compound	symmetry	case	measured	method	remark	result
ZnAu5Sr	I-4m2, no. 119	-	-	r²SCAN	-	unit cell dimension a 7.191 Å; c-axis length 5.329 Å; crystal density 13.71 g/cm3; nearest-neighbor distance averaged over all atoms 2.812 Å; min. Sr–1NN distance 3.094 Å; distance from strontium to the furthest atom in its first coordination sphere 3.326 Å
Ni6TaSb	P4/mmm, no. 123	-	-	PBEsol	-	B0 211 GPa
PtRh5TaTi	Pmm2, no. 25	cell parameters taken from TiTaCo5Pt	-	PET-OMat-S (machine-learned potential)	-	B0 525 GPa
C2H6Te6	P21/c, no. 14	-	-	r2SCAN+D3(BJ)	-	mean atomic volume 21.5 Å³/atom
Au2Nb3	I4/mmm, no. 139	uniaxial [001] strain of -1.5%	-	WC	-	average DOS within approximately ±0.2 eV of the Fermi level 0.676 states/eV per atom
ZnCu2SiS3Te	Cc, no. 9	-	-	r²SCAN	-	harmonic mean of the directional hole effective masses 0.369 m_e
orthorhombic lanthanum cuprate	-	biaxially strained by +3% in the (001) plane	-	r²SCAN	-	distance from lanthanum to the furthest atom in its first coordination sphere 2.814 Å; perpendicular strain ε⊥ along the (001) normal -3.469 %
Ti8Si2C3N	Cm	+3% shear strain between [001] and [010]	-	HSEsol	-	average DOS within approximately ±0.4 eV of the Fermi level 0.312 states/eV per atom; energy difference ΔE with respect to the unstrained lattice 5.762 meV atom⁻¹; shear stress component 5.082 GPa
GaAl4N5	Imm2	-	-	LDA	-	mean atomic volume 10.5 Å³/atom
W4Nb2C3N3	P3m1, no. 156	-	-	PBEsol	-	lowest zone-center optical phonon frequency (negative if imaginary) 75.53 cm⁻¹
AuV	P4/mmm, no. 123	-	-	TM	-	magnetic moment per atom 0.00 μ_B/atom
Co2AlSi2	P-3m1	-	-	LDA	-	E_f -0.67 eV atom⁻¹
Sn2ZnN	P63/mmc	on the lattice of Ti2ZnN	-	r²SCAN	-	average DOS within approximately ±0.2 eV of the Fermi level 0.302 states/eV per atom
MoPO5	C2/c, no. 15	P = 8 GPa	MoPO5 (Cc) at ambient pressure: volume = 12.23 Å³/atom (300 K, diffraction)	N12	-	mean atomic volume 11.0 Å³/atom
CoGeSi	P63/mmc	-	-	optB88-vdW	doubtful: it includes the strain energy of another functional's geometry	E_f 0.28 eV atom⁻¹
C12H12N2O2	P-1, no. 2	P = 3 GPa	-	LDA	-	calculated Eg (direct) 1.133 eV